Calculated properties

Compound & Symmetry & System & observed & Functional & Remark & Theoretical band gap [eV] \\
\hline
Sn6CuAu3Ni2 & P-31m, #162 & (11-20) facet, 10.7 Å thin film & - & r²SCAN & - & 0.0 \\
BiInAu & P3m1, #156 & (11-20) facet, 9.4 Å thin film & - & GGA-PBEsol & - & 0.0 \\
AgK4Cl5 & I4, #79 & (100) facet, 19.1 Å thin film & - & HSE06 & - & 4.5 \\
Au4Nb & I4/m, #87 & (110) facet, 13.5 Å thin film & - & WC & - & 0.0 \\
ordered Mg2Si0.25Sn0.75 & - & (111) thin film, thickness of about 12 Å, with substitution of the outermost Mg by Cd & - & HSE06 & - & 0.3 \\
Hf4Zr4Ir4Co3Ni & P-43m & - & - & r2SCAN+rVV10 & not the ground state & 0.0 \\
MnRb2I6 & Fm-3m, #225 & (111) facet, 19.2 Å thin film & - & HSE06 & - & 0.0 \\
La2CaO2 & I4/mmm, #139 & - & - & HSE12 & - & 0.0 \\
K3BAs2 & C2/c, #15 & (110) facet, 19.0 Å thin film & - & HISS & - & 2.0 \\
Cu2CaGeSe4 & I-42m, #121 & (100) facet, 9.1 Å thin film & - & GGA-PBEsol & - & 0.8 \\
AgKSe & P4/nmm, #129 & (100) facet, 8.9 Å thin film & - & PBEsol+D3(BJ) & - & 0.7 \\
scheelite scandium vanadate & - & - & ScVO4 (I41/amd): optical gap = 3.49 eV (77 K, lowest band of the luminescence excitation spectrum) & HSE06 & - & 4.1 \\